Computed values

- Sb₂Se₂Te (No. 166), biaxially strained by +2% in the (0001) plane, cell otherwise fixed: LDA (remark: doubtful: the gap is so narrow that the bands may be crossed or inverted) theoretical electronic band gap 0.1 eV
- TlAsSn₂N₄ (No. 82), external pressure of 4 GPa: PBEsol theoretical electronic band gap 0.3 eV
- Co₃NiSi₈ (No. 139), under uniaxial strain of +1.5% in the [110] direction, other dimensions fixed: r2SCAN theoretical electronic band gap 0.0 eV
- CaZnO₂ (No. 115), (001) plane strained biaxially by +0.75%: PBEsol theoretical electronic band gap 1.1 eV
- CdZnGa₄O₈ (No. 216): PBEsol theoretical electronic band gap 2.0 eV
- MgZnSi₂O₆ (No. 146): HSE06 theoretical electronic band gap 6.6 eV
- M'-type yttrium orthotantalate, (001) plane strained biaxially by -2.25%: HSE06@PBE theoretical electronic band gap 6.0 eV; vs measured: YTaO4 (P2/c): optical gap = 5.1 eV (at an unstated temperature, from absorption and luminescence, on a powder)
- MgS (magnesium monosulfide) (No. 186): AM05 theoretical electronic band gap 3.4 eV
- Co₃Ni₃Cd₂N₂ (No. 47), uniaxial [100] strain of +4.5%: r2SCAN theoretical electronic band gap 0.0 eV
- CePbSc₂O₆ (No. 155): PBE theoretical electronic band gap 0.9 eV
- Mg4SeTe3 (P3m1), -1% biaxial strain in the (0001) plane: LDA theoretical electronic band gap 1.9 eV
- W₂Mo₂S₇Se (No. 156), (0001) plane strained biaxially by +1%: PBEsol theoretical electronic band gap 0.4 eV
- CdZnS2 (P3m1), -3.6% uniaxial strain along [1-100], other dimensions held: HSE06@PBE theoretical electronic band gap 2.4 eV
- KLaTe₂ (No. 166), uniaxial [11̄00] strain of +2%: HSE06@PBE theoretical electronic band gap 2.3 eV
- AlB7P8 (Pmm2): GFN1-xTB (tight binding) theoretical electronic band gap 0.0 eV
- SiO2 (Cm): PBE theoretical electronic band gap 5.5 eV; vs measured: SiO2 (phase not stated): band gap = 9.0 eV (300 K)